crystal; space group; system; experimental value; functional; result
P4Se3S3; P21; -; -; HSE06+D3; calculated band gap 3.02 eV
V3Se4; P6_3/m, hexagonal; -; V3Se4 (C2/m): volume 18.24 Å³/atom (diffraction); GGA-PBEsol; volume 18.3 Å³ per atom
AgYNa2I6; R3, rhombohedral; Vac_I (q = 0) (3-fold site), supercell of 30 atoms; -; HISS; "calculated widest gap near the Fermi level 4.012 eV; calculated gap between filled and empty levels 0.189 eV; net spin moment of the cell 1 μB; largest spin moment on one atom 0.218 μB"
GaCu2PdSc4 (10-10); R-3m, rhombohedral; thickness t = 6.6 Å; -; r²SCAN; work function 3.39 eV